At the MACE-MPA-0+D3(BJ) (machine-learned potential) level, rhombohedral Gd<sub>6</sub>UO<sub>12</sub> shows a volume of 15 Å³/atom.
At the DFT (r2SCAN) level, PuSi (space group Fm-3m) (remark: not the ground state) shows a volume of 25 Å³/atom. As measured, PuSi (Pnma) has a volume of 21.85 Å³/atom (diffraction).
According to r2SCAN+D3(BJ), Nb<sub>7</sub>Mo (space group P4/mmm) has a volume of 17 Å³/atom.
According to DFT (PBEsol), TiMnIrPt (space group Pmmm) has a volume of 14 Å³/atom.
According to HISS, Lu<sub>2</sub>FeGaC (space group P4/mmm) has a volume of 16 Å³/atom.
According to r2SCAN+D3(BJ), La<sub>2</sub>SiBr<sub>2</sub> (space group P-3m1) has a volume of 33 Å³/atom.
At the EAM (force field) level, Co<sub>2</sub>Pt<sub>2</sub>Ni (space group Imm2) (-1.5% biaxial strain in the (001) plane) shows a volume of 12 Å³/atom.
According to PET-OMAD-S (machine-learned potential), Cd4SSe2Te (space group Amm2) (at 8 GPa) has a volume of 25 Å³/atom.
At the DFT (r2SCAN) level, Co<sub>2</sub>B (space group I4/mcm) (at 5 GPa) shows a volume of 8 Å³/atom. Measurements on Co2B (I4/mcm) at ambient pressure find a volume of 8.85 Å³/atom (diffraction).
At the DFT (PBEsol) level, Sr2Pt3Ag4 (space group Fmmm) shows a volume of 20 Å³/atom.
According to DFT (r2SCAN), CuCd<sub>2</sub>ScTe<sub>4</sub> (space group Ama2) has a volume of 33 Å³/atom.
At the BEEF-vdW level, Mn2Pt3Zn (space group P-3m1) (remark: not the ground state) shows a volume of 15 Å³/atom.